First-principles data

monoclinic gallium sesquisulfide (Cc)
functional: optB86b-vdW
calculated min. direct gap: 1.68 eV
observed: band gap 3.2 eV

Na2Be4B4O11 (P1)
functional: optB86b-vdW
volume: 10 Å^3/atom

rutile ruthenium oxide
functional: B3LYP
highest Γ-point phonon frequency including LO-TO splitting: 756 cm⁻¹

α-tin(II) sulfide (Pnma)
functional: GGA-PBEsol
static relative permittivity: 45
observed: static permittivity 32 (orthorhombic, distorted NaCl)

Cd12Ge17B8O58 (P-4)
functional: r2SCANh
a: 14.929 Å
cell length c: 4.693 Å
observed: a = 14.928, c = 4.697 Å (293 K, diffraction)

EuKPSe4 (P2_1/m)
functional: optB88-vdW
volume: 29 Å^3/atom
observed: volume 29.30 Å³/atom (173 K, diffraction)

rhombohedral chromium(III) bromide
functional: r²SCAN
net spin moment: 0.8 Bohr magnetons per atom
observed: saturation moment per atom 0.75 μB

gamma′-trinickel aluminide (Pm-3m)
functional: optB88-vdW
shear modulus of a randomly oriented polycrystal: 84.1 GPa
Young's modulus (isotropic average): 219 GPa
orientation-averaged Poisson's ratio: 0.302
elastic constant C11: 248 GPa
elastic constant C12: 152 GPa
elastic constant C13: 152 GPa
observed: shear modulus 77.3 GPa (L1_2), Young's modulus 203.1 GPa (polycrystal, 298 K), Poisson's ratio 0.3 (L1_2), C11 230 GPa (L1_2, extrapolated to 0 K), C12 149 GPa (L1_2, extrapolated to 0 K)

Tl2TeI6 (P2_1/c), r2SCAN+rVV10 optimized structure
functional: mTASK
calculated min. direct gap: 2.34 eV
observed: optical gap 1.47 eV (optical)

alpha-Zn3P2 (P42/nmc)
functional: PBE0
volume: 19 Å^3/atom
observed: volume 18.59 Å³/atom (diffraction)

Sc2Al (P63/mmc)
functional: r²SCAN
cell length c: 6.169 Å
observed: a = 4.888, c = 6.166 Å (Ni2In type, powder, X-ray diffraction)

AuCu3-type Pd3La
functional: r²SCAN
a: 4.201 Å
observed: a = 4.233 Å (ordered Cu3Au type)

lithium trihydrogen selenite (Li(H2SeO3)(HSeO3)) (Pc)
functional: revPBE
remark: it relaxed far from the starting structure
a: 6.056 Å
unit cell dimension b: 10.851 Å
cell length c: 8.649 Å
β: 126.83 deg

antifluorite magnesium plumbide
functional: LAK
a: 6.935 Å
observed: a = 6.81 Å (anti-fluorite, 298 K)

Ti3GeC2 MAX phase
functional: r2SCAN+D3
remark: without LO-TO splitting
highest Γ-point phonon frequency: 687 cm⁻¹
observed: highest zone-centre phonon 664 cm⁻¹ (highest Raman-active mode, A1g, Raman spectroscopy)

Pb4B2O10S (P2_1/c)
functional: r2SCAN0
a: 6.983 Å
unit cell dimension b: 15.831 Å
cell length c: 9.525 Å
β: 109.65 deg

strontium lithium nitridoaluminate (LiSrAl3N4) (P-1)
functional: revPBE+D3
heat of formation: -1.2 eV per atom

orthorhombic chromium monoboride
functional: vdW-DF3-opt2
Cr spin moment: 0.00 Bohr magnetons

ZnNa2Ge2S6 (Cc)
functional: RPBE
remark: it relaxed far from the starting structure
heat of formation: -0.7 eV per atom

rock-salt strontia
functional: LAK
heat of formation: -3.0 eV per atom
observed: formation enthalpy -592 kJ/mol, or -3.068 eV/atom (NaCl type, 298 K)

rhombohedral silver tantalate (R3c), based on the r2SCAN crystal structure
functional: HSE06 with spin-orbit coupling
calculated band gap: 3.4 eV

Cu2NiSn (Fm-3m)
functional: rVV10
volume: 14 Å^3/atom
observed: volume 13.26 Å³/atom (diffraction)

PtAs2 (Pa-3)
functional: HSE06+D3
calculated band gap: 0.9 eV
observed: band gap 0.8 eV (polycrystal, thermal gap, approximate, sintered sample, from 700-1000 K data, resistivity vs temperature)

BaMnF4 (Cmc21)
functional: HSEsol
heat of formation: -3.5 eV per atom